First-principles data

Ba4Ti3O10 (Fmm2, No. 42), titanium-site vanadium (site 1 of 2), 1 in every 6 substituted by r2SCAN -> substitution energy E_sub 2.37 eV
zirconium orthogermanate (I41/amd, No. 141) by SCAN -> me* 0.58 m0
Y2AgSe (Cmcm, No. 63) by r2SCAN -> E_form -1.20 eV per atom
strontium tin oxide (Imma, No. 74), oxygen-site phosphorus (P_O) (4-fold site), 16.7% P doping by HSEsol -> theoretical highest occupied to lowest unoccupied eigenvalue gap 0.157 eV, net magnetic moment of the simulation cell (spin only) 1 μB, largest local spin magnetic moment μ_spin 0.539 μB
La2Cu2O5 (Pbam, No. 55) by MACE-MPA-0 (machine-learned potential) -> V/N 12.6 Å^3/atom; vs experiment: volume = 12.53 Å³/atom (diffraction)
Na3CoO2 (P42/mnm) by HLE16 -> largest local spin magnetic moment μ_spin 1.960 μB
TaWS2Se2, neutral S vacancy (next to 2 Ta and 1 W) in a sheet, 36-atom cell by r2SCAN+SOC (remark: doubtful: the average over energy may be far from the value at the Fermi level itself, and can even change the other way) -> density of electronic states g(E) within roughly 0.4 eV on either side of the Fermi level 0.298 states/eV per atom
K2NaZnF6 (Fm-3m), (110) surface, 11.7 Å film by r2SCAN -> electron work function 7.82 eV
Mg5ZnO6 (P-3m1, No. 164), neutral missing oxygen atom (V_O) (site 3 of 3), 48-atom supercell, referenced to the pure elements by r2SCAN+D4 -> formation energy 5.96 eV
Ta4CN (C2/m), neutral Ta vacancy (next to 2 C and 1 N), 36-atom cell by PBEsol -> density of electronic states g(E) within roughly 0.4 eV on either side of the Fermi level 0.356 states/eV per atom
KHBr2 (P63/mmc, No. 194) by MACE-MPA-0+D3(BJ) (machine-learned potential) -> E_form -1.23 eV per atom
BaYPd2Ga2 (P-3m1), (11-20) surface, 6.8 Å film by HSE06 -> electron work function 3.12 eV
IrNiSi4 (R-3m, No. 166) by rev-vdW-DF2 -> theoretical bandgap energy 0.00 eV
gadolinium copper oxide (I4/mmm, No. 139) by MACE-MPA-0 (machine-learned potential) -> V/N 13.0 Å^3/atom; vs experiment: volume = 12.85 Å³/atom (diffraction)
Rb2NaMnO4(010) surface (P21/m, No. 11), 5.9-Å-thick slab by HSE06 -> theoretical bandgap energy 3.60 eV
niobium(IV) selenide (P63/mmc, No. 194), selenium-site phosphorus (P_Se) (site 2 of 2), 1 in every 32 substituted by BEEF-vdW (remark: doubtful: the cells may differ in a second way, such as a distortion that only some of them made, so their differences needn't come from the stated change) -> density of electronic states g(E) within roughly 0.4 eV on either side of the Fermi level 0.620 states/eV per atom
NaLiZnO2 (C2/m, No. 12) by HSE06 -> theoretical lowest direct bandgap 3.419 eV
WPt12 (Im-3), (001) surface, 11.1 Å film by r2SCAN+D3(BJ) -> electron work function 5.46 eV
PoSbI (C2/m, No. 12), antimony-site tin (Sn_Sb), 1 in every 12 substituted by r2SCAN+D3(BJ) -> lattice parameter along the a axis 13.97 Å, unit-cell parameter b 4.346 Å, c 9.403 Å, average bond length at the dopant site (5 nearest neighbors) 3.130 Å, volume change per atom -0.162 %
Hf2ZrNi4Sb4 (I-42m, No. 121), nickel-site cobalt (Co_Ni), 1 in every 16 substituted by HSE06 -> theoretical max. energy gap near EF 0.787 eV, theoretical highest occupied to lowest unoccupied eigenvalue gap 0.787 eV, net magnetic moment of the simulation cell (spin only) 1 μB, largest local spin magnetic moment μ_spin 1.254 μB
TlCO2H(001) surface (Pnna, No. 52), 11.7-Å-thick slab by r2SCAN+SOC -> VBM depth below vacuum 6.56 eV
Zr2Ir2CoNiAl2 (P-4m2, No. 115), neutral missing cobalt atom (V_Co), 32 atoms per supercell by r2SCAN -> average outward relaxation of the first-neighbor shell around the defect -0.039 Å, maximum change in position of a host atom 0.104 Å
TaTi7Ru6Cu2 (C2/m, No. 12), well-separated dopants by PBEsol -> density of electronic states g(E) within roughly 0.4 eV on either side of the Fermi level 0.578 states/eV per atom, energy of the pair relative to the two isolated defects 0.147 eV
TiAl3N4 (I4/mmm, No. 139) by BEEF-vdW -> density of electronic states g(E) within roughly 0.4 eV on either side of the Fermi level 0.285 states/eV per atom